How well do first-principles methods describe Li2LaTa2O7 (I4/mmm)?

Volume: calculated: r2SCAN meta-GGA 11.98 Å³/atom | measured: 12.25 Å³/atom (diffraction)